Computed values

We ran PBE on the (110) surface of Mn2ZnAl (P4/mmm) (3.8 Å film) and found that its net magnetization is 1.69 μ_B/atom.

When CuGaS2 (P3m1) is calculated with PBE, the unit-cell parameter a is 3.796 Å, the c is 6.224 Å, the crystal density is 4.221 g/cm^3, the average nearest-neighbor distance is 2.268 Å and the minimum distance between any two atoms is 2.226 Å. Experiment gives CuGaS2 (gallite, I-42d) a density of 4.35 g/cm³ (calculated from X-ray cell).

When the (001) surface of Fe2Ni3 (Immm) (6.3 Å film) is calculated with PBE, the work function φ is 4.51 eV.

When a free-standing 2D crystal of S3 Sb2 (R3̄m, no. 166) (number of layers: 1) is calculated with HSEsol, the calculated lowest direct band-gap energy E_dir is 1.341 eV. In experiments on bulk S3 Sb2 (Pnma), the smallest direct gap is 1.72 eV (single crystal, direct, optical absorption).

When GaAlNAs (P3m1) is calculated with PBEsol, the atomic volume is 16.5 Å^3/atom.

We ran HSE06 on a free-standing 2D crystal of As2 Sb2 Se1 Te5 (Pm, no. 6) (2 ML) (remark: doubtful) and found that its valence band maximum below the vacuum level is 4.66 eV.

We ran revPBE on a (100) slab of Ba1 I1 O2 Sc1 (Cmcm, no. 63) (film 6.0 angstroms in thickness) and found that its electron affinity (EA) is 3.04 eV.

When neutral Ga on the In site in Al1 Ga1 In2 O6 (P6̄m2, no. 187) (pure-element reservoirs, 30-atom supercell) is calculated with LDA (remark: doubtful: it includes the strain energy of another functional's geometry), the ΔEf is -0.34 eV.

When Pt1 Se2 Te2 Ti1 (P3m1, no. 156) is calculated with PBE+D3(BJ), the unit-cell parameter a is 3.777 Å and the c is 22.16 Å.

When a free-standing 2D crystal of Sb2 Se3 (Pnma, no. 62) (2 ML) is calculated with HSE06+D3(BJ), the calculated band gap Eg is 1.23 eV. Measurements on bulk Sb2 Se3 (Pnma) find a band gap of 1.2 eV (300 K).

We ran PW91 on Mg1 O4 Zn3 (Pm3̄m, no. 221) and found that its atomic volume is 10.0 Å^3/atom.

We ran PBE+D3(BJ) on a free-standing 2D crystal of Nb1 Se2 (P6₃/mmc, no. 194) (4 ML) and found that its average nearest-neighbor distance is 2.595 Å, its separation of the outermost nuclei along the surface normal is 21.63 Å and its average interlayer spacing is 6.083 Å.

When Ni (Fm-3m) is calculated with PBEsol, the atomic volume is 10.4 Å^3/atom. Experiment gives it a volume of 10.94 Å³/atom (diffraction).

When a (001) slab of Al1 O3 Sc1 (C2/m, no. 12) (film 19.2 angstroms in thickness) is calculated with PBE, the electron affinity (EA) is 2.25 eV.

We ran PET-OMat-S (machine-learned potential) on Hf1 Ru2 Zr1 (Fm3̄m, no. 225) and found that its formation energy is -0.72 eV per atom.

When a (100) slab of Pb1 Pd1 Sr4 (Pmn2₁, no. 31) (film 8.0 angstroms in thickness) is calculated with PBE, the work function φ is 1.45 eV.

When Co1 Fe4 Ni5 Ru2 (I4mm, no. 107) is calculated with PET-OMat-S (machine-learned potential), the atomic volume is 11.7 Å^3/atom.

When wurtzite MgTe is calculated with r2SCAN, the calculated maximum bandgap in the neighbourhood of the Fermi energy is 3.224 eV and the calculated highest occupied to lowest unoccupied eigenvalue gap is 3.224 eV. Measurements on it find a band gap of 3.49 eV (β, wurtzite, direct).

When a (100) slab of Ti1 W3 (C2/m, no. 12) (film 13.4 angstroms in thickness) is calculated with PET-OMAD-S (machine-learned potential), the surface energy per unit area is 3.16 J/m².

We ran LDA on bcc Ta and found that its atomic volume is 17.2 Å^3/atom. In experiments on it, the volume is 18.06 Å³/atom (diffraction).

We ran PBEsol on HgZnSeTe (P3m1) and found that its unit-cell parameter a is 4.302 Å, its c is 7.056 Å, its crystal density is 6.938 g/cm^3, its average nearest-neighbor distance is 2.543 Å and its minimum distance between any two atoms is 2.438 Å.

We ran PET-OMat-S (machine-learned potential) on the (11-20) surface of CdZnO2 (R3m) (5.0 Å film) and found that its surface energy per unit area is 0.70 J/m².

We ran PBE on zinc-blende CdS and found that its K0 is 54 GPa. Measurements on CdS (P63mc) find a bulk modulus of 62 GPa.

When Sn2Si6C7Ge (P3m1) is calculated with rSCAN, the near-Fermi-level density of states (DOS, window half-width ≈ 0.4 eV) is 0.102 states/eV per atom.

When F replacing O (next to 2 Nb) in Nb1 O5 Ta1 (P2/m, no. 10) (on 1 of 20 sublattice sites) is calculated with SevenNet-l3i5 (machine-learned potential), the ΔE_sub is -0.38 eV.

When a free-standing 2D crystal of As1 Cl1 Ti1 is calculated with PBEsol, the unit-cell parameter a is 3.455 Å and the separation of the outermost nuclei along the surface normal is 3.020 Å.

We ran BLYP on a neutral missing F atom in Ca1 Cr1 F4 (I4/mcm, no. 140) (pure-element reservoirs, 24-atom supercell) (remark: doubtful: it includes the strain energy of another functional's geometry) and found that its ΔEf is 5.71 eV.

We ran r2SCAN on Al1 Co1 Cu1 (F4̄3m, no. 216) and found that its near-Fermi-level density of states (DOS, window half-width ≈ 0.4 eV) is 1.028 states/eV per atom, its spin polarisation near the Fermi level is -61.20 % and its highest spin magnetic moment among all atomic sites is 1.607 μ_B.

We ran r2SCAN on a (112̄0) slab of Pb2 S1 Se1 (R3̄m, no. 166) (film 4.3 angstroms in thickness) and found that its valence band maximum below the vacuum level is 4.96 eV.

We ran rSCAN on Mg substituting for Na in nitratine (NaNO3) (R-3c) (1 in 8) and found that its calculated maximum bandgap in the neighbourhood of the Fermi energy is 3.459 eV and its calculated highest occupied to lowest unoccupied eigenvalue gap is 0.000 eV.

When C replacing N (next to 4 Hf and 2 Ti) in Hf2 N5 Ti2 V1 (I4mm, no. 107) (doped with 10% carbon) is calculated with PBEsol, the unit-cell parameter a is 3.070 Å, the c is 21.60 Å, the average of the 6 shortest interatomic distances from the doping site is 2.173 Å and the relative change in mean atomic volume is 0.716 %.

When Cd6 S1 Te5 (P31m, no. 157) is calculated with PBEsol, the electron effective mass is 0.06 m₀.